When orthorhombic nickel germanide(001) surface (8.6 Å slab) is calculated with GGA-PBEsol, the work function is 4.56 eV.
In experiments on La (P63/mmc), the work function is 3.5 eV (photoelectric measurement). When fcc lanthanum(311) surface (Fm-3m, cubic) (10.8 Å slab) is calculated with RPBE, the work function is 2.78 eV.
Measurements on NiSi (Pnma) find a work function of 4.84 eV (approximate value). We ran revPBE on MnP-type nickel monosilicide(100) surface (Pnma, orthorhombic) (7.7 Å slab) and found that its work function is 4.55 eV.
We ran GGA-PBE on ZrHfN2(010) surface (C2/m, monoclinic) (4.8 Å slab) and found that its work function is 3.36 eV.
When AuRuGe2(100) surface (Pmn21, orthorhombic) (5.5 Å slab) is calculated with LDA, the work function is 4.91 eV.
Experimentally, FeSe (P4/nmm) has a work function of 5.05 eV (on the (001) face, by laser photoemission, on a cleaved crystal). When a 2D slab of iron(II) selenide (P4/nmm, tetragonal) (thickness of 3 layers) is calculated with LDA (remark: doubtful), the work function is 4.58 eV.
When a (110)-oriented film of titania (ca. 10 Å thick, outermost oxygen exchanged for sulfur) is calculated with LDA, the work function is 6.03 eV.
Experiment gives Ca (Fm-3m) a work function of 3 eV (thermionic emission). We ran PBE+D3(BJ) on the (110) surface of fcc Ca (Fm-3m) (9.8 Å film) and found that its work function is 2.84 eV.
We ran LDA on protactinium dicarbide(001) surface (I4/mmm, tetragonal) (12.2 Å slab) and found that its work function is 4.81 eV.
When a 2D slab of NbSeTe (P-3m1, trigonal) (layer count 1) is calculated with r²SCAN (remark: doubtful), the work function is 5.40 eV.
We ran GGA-PBEsol on the (11-20) surface of AuAg (P-6m2) (7.2 Å film) and found that its work function is 4.80 eV.
When arsenopyrite-type RuSbS(001) surface (5.7 Å slab) is calculated with HSE06, the work function is 4.82 eV.